Calculated properties

Task: estimate the DFT-r2SCAN result for Nb2Ni4Al3Ge3 [I4/mmm] (at 20 GPa).
Answer: lattice constant a 3.912 Å, lattice constant c 19.09 Å, density 8.175 g/cm³, mean distance to the nearest neighbour 2.463 Å, shortest distance from Nb to its first shell of neighbours 2.748 Å and longest distance from Nb to its first shell of neighbours 2.784 Å

Q: What does PET-OMAD-S (machine-learned potential) give for CsLiZnO2 [P3m1, no. 156]?
A: The elastic constant C44 is 29.28 GPa, the Poisson's ratio (Hill average) is 0.273, the longitudinal speed of sound in a polycrystal is 4.697 km/s, the transverse speed of sound in a polycrystal is 2.623 km/s and the elastic Debye temperature is 357.5 K.

Q: What does vdW-DF-cx give for Cs2LiInF6 [P-3m1] (+2.25% shear strain between [11-20] and [0001])?
A: The energy relative to the unstrained cell is 0.146 meV/atom and the shear stress is 0.114 GPa.

Task: estimate the EV93 result for BaMgPH [P6_3mc, no. 186].
Answer: mean electronic relative permittivity 6.079 and long-wavelength refractive index (mean over directions) 2.466

Task: estimate the DFT-r2SCAN result for Zn4SSe2Te [Pmm2, no. 25] (remark: doubtful).
Answer: hole mass (harmonic mean over directions) 0.452 m_e

Q: What does DFT-PBEsol give for Ba3Y4O9 [R-3, no. 148]?
A: The volume is 16.7 Å³/atom.

Task: estimate the DFT-HSE06 result for YIn2Te2S2 [Cm, no. 8].
Answer: density of states within about 0.2 eV of the Fermi level 0.256 states/eV per atom

Task: estimate the DFT-PBEsol result for CdZnGe2Bi4 [I-4, no. 82].
Answer: energy of formation 0.19 eV/atom

Q: What does DFT (LDA) give for Co9NiIr2 [P-62m, no. 189]?
A: The density of states within about 0.4 eV of the Fermi level is 1.240 states/eV per atom, the spin polarisation near the Fermi level is -17.68 % and the largest spin moment on one atom is 1.601 μB.

Task: estimate the MACE-MPA-0+D3(BJ) (machine-learned potential) result for Cd2SnGeP4 [I-4].
Answer: energy of formation -0.07 eV/atom

Q: What does HISS+SOC give for Hf3CO2 [Immm, no. 71] (under biaxial strain of -2% in the (001) plane)?
A: The theoretical band gap is 0.00 eV.

As measured, CIN (R3m) at ambient pressure has a highest zone-centre phonon of 2172 cm⁻¹ (78 K, Raman).
Task: estimate the rVV10 result for CIN [R3m, no. 160] (pressure: 2 GPa) (remark: without LO-TO splitting).
Answer: top optical phonon 2144 cm-1

Q: What does CHGNet 0.3.0+D3(BJ) (machine-learned potential) give for Sc3Al2N5 [R-3m] (remark: without LO-TO splitting)?
A: The top optical phonon is 704 cm-1.

Task: estimate the DFT-PBEsol result for In2Al3As4Sb [Cm, no. 8].
Answer: theoretical smallest direct gap 0.657 eV

Task: estimate the HISS result for CaTaN2 [R-3m].
Answer: theoretical band gap 0.00 eV

In the lab, PtGe2 (Pnnm) shows a volume of 17.39 Å³/atom (diffraction).
Q: What does WC give for PtGe2 [Fm-3m, no. 225]?
A: The volume is 18.1 Å³/atom.

Task: estimate the DFT-r2SCAN result for Ga5Al3Sb2As6 [Amm2, no. 38].
Answer: energy of formation -0.43 eV/atom

Q: What does DFT-PBEsol give for alpha-VIr [Cmmm, no. 65]?
A: The density of states within about 0.2 eV of the Fermi level is 0.669 states/eV per atom, the mean Fermi velocity is 2.810 10⁵ m/s, the Drude plasma energy (mean over directions) is 3.682 eV and the resistivity times mean free path, ρλ (mean over directions) is 13.36 10⁻¹⁶ Ω m².

Task: estimate the DFT-r2SCAN result for CdSb-type ZnAs.
Answer: longest distance from As to its first shell of neighbours 2.658 Å

Q: What does r2SCANh give for Rb2MgCdAs2 [P-4m2, no. 115]?
A: The theoretical smallest direct gap is 1.405 eV.

Q: What does DFT-r2SCAN give for NbSi2C3 [P6_3mc, no. 186]?
A: The energy of formation is -0.08 eV/atom.

Q: What does DFT-r2SCAN give for AlBAs2 [R3m] (at 15 GPa)?
A: The lattice constant a is 3.524 Å, the lattice constant c is 35.83 Å, the density is 4.851 g/cm³, the mean distance to the nearest neighbour is 2.124 Å, the shortest distance from Al to its first shell of neighbours is 2.272 Å and the longest distance from Al to its first shell of neighbours is 2.359 Å.

Q: What does DFT-HSE06 give for InO [I4/mmm]?
A: The theoretical band gap is 1.63 eV.

Task: estimate the MACE-MPA-0 (machine-learned potential) result for Al2CO [R-3m, no. 166].
Answer: bulk modulus 182 GPa

Task: estimate the DFT-PBEsol result for SbAsP6 [R3] (remark: without LO-TO splitting).
Answer: top optical phonon 400 cm-1

Task: estimate the r2SCAN+SOC result for Li6AsBi [P-6m2, no. 187].
Answer: energy of formation -0.68 eV/atom

Q: What does MEAM (force field) give for VPd [Pmma, no. 51] (uniaxial [100] strain of +1.5%, laterally clamped)?
A: The lowest optical phonon at the zone centre (negative if imaginary) is 106.4 cm⁻¹.

Task: estimate the DFT-PBEsol result for Y2In3Ga3N8 [P3m1] (remark: doubtful).
Answer: static permittivity 13.5

Q: What does DFT-HSE06 give for Li2MgCdBiSb [Pmm2, no. 25]?
A: The theoretical band gap is 0.92 eV.

Task: estimate the HSEsol result for ScAgHfS4 [Imma, no. 74].
Answer: theoretical smallest direct gap 1.474 eV

Task: estimate the mTASK result for Mg2CdTeSe2 [P2_1, no. 4].
Answer: mean electron mass 0.31 m_e

Task: estimate the DFT-r2SCAN result for CaYZn [I4mm, no. 107].
Answer: density of states within about 0.2 eV of the Fermi level 0.891 states/eV per atom, mean Fermi velocity 2.827 10⁵ m/s, Drude plasma energy (mean over directions) 2.977 eV, Drude plasma energy (in the basal plane) 2.969 eV, Drude plasma energy (along c) 2.994 eV and resistivity times mean free path, ρλ (mean over directions) 19.59 10⁻¹⁶ Ω m²